Simulation summary

| compound | symmetry | case | method | result | measured |
|---|---|---|---|---|---|
| CdHgZn₂Te₄ | Cm | -0.5% biaxial strain in the (001) plane | HSE06@PBE | calculated smallest direct gap 1.127 eV | - |
| AuVF₆ | R-3 | +1% uniaxial strain along [0001] | DFT-HSE06 | calculated smallest direct gap 2.022 eV; energy relative to the unstrained cell -0.074 meV/atom; uniaxial stress, positive in tension 0.078 GPa | - |
| CsCu2P | I41/amd | at 1 GPa | GLLB-SC | calculated smallest direct gap 3.127 eV | - |
| Cd2Hg3Te5 | I-4m2 | - | B3LYP | calculated smallest direct gap 0.554 eV | - |
| CdPb₄S₅ | I4/mmm | - | HLE17 | calculated smallest direct gap 1.690 eV | - |
| P₂Se₃S | Cm | - | RS-DDH | calculated smallest direct gap 1.312 eV | - |
| InGa₅Te₃Se₃ | Cm | at 1.5 GPa | rev-vdW-DF2 | calculated smallest direct gap 0.632 eV | - |
| Pb₃STe₂ | Immm | -1.5% biaxial strain in the (010) plane | DFT-PBEsol | calculated smallest direct gap 0.305 eV | - |
| HfTiMo2O10 | P-1 | +1.6% uniaxial strain along [001] | r2SCAN+rVV10 | calculated smallest direct gap 2.699 eV | - |
| Zn3CdSn2O6 | P4mm | - | HSEsol | calculated smallest direct gap 2.059 eV | - |
| ScTaO₄ | Cmmm | +2% uniaxial strain along [010] | B3LYP | calculated smallest direct gap 4.149 eV | - |
| BaSeBr | Immm | - | r2SCAN+D4 | calculated smallest direct gap 2.191 eV | - |
| BaZrO₃ | I4/mcm | +6.75% shear strain between [100] and [001] | evGW@r2SCAN | calculated smallest direct gap 5.213 eV; median energy of the optical transitions 10.59 eV | unstrained BaZrO3 (cubic perovskite, Pm-3m): smallest direct gap = 4.86 eV (UV-visible transmittance) |
| SrPb2SnTe3S | Pm | +2% uniaxial strain along [100] | HLE17 | calculated smallest direct gap 1.440 eV | - |
| BaHfSb₂O₈ | C2/m | -1.5% biaxial strain in the (001) plane | DFT-PBEsol | calculated smallest direct gap 2.401 eV | - |
| Mg₃Nb₆O₁₁ | P-3m1 | - | LC-ωPBE | calculated smallest direct gap 6.805 eV | - |